Formula; System; experiment; Theory; Result
Ni2In-type MnCoGe; -; ordered moment = 2.4 μB (hexagonal Ni2In-type, for Mn, NMR); HISS; "density of states within about 0.2 eV of the Fermi level 0.316 states/eV per atom; spin polarisation near the Fermi level -20.83 %; largest spin moment on one atom 4.116 μB"
rocksaline MgMoN₂; under biaxial strain of +1.5% in the (10-10) plane; -; r2SCAN meta-GGA; static dielectric constant 15.8